compound  space group  system  theory  remark  result  lab value
Sn4Hg2S3Te3  Pm  -  r2SCAN meta-GGA  -  hole effective mass mh* harmonically averaged over directions 0.390 m_e  -
LiCN  Pnma  -  HSE06 hybrid DFT  doubtful  hole effective mass mh* harmonically averaged over directions 4.532 m_e  -
post-perovskite MgSiO₃  -  -  rigid-ion Morse (force field)  -  atomic volume 8.7 Å^3/atom  MgSiO3 (Pbca): volume 10.40 Å³/atom (diffraction)
C4H4GaI3N2  P-1  at 4 GPa  DFT-LDA  -  atomic volume 14.9 Å^3/atom  C4H4GaI3N2 (P-1) at ambient pressure: volume 19.56 Å³/atom (123 K, diffraction)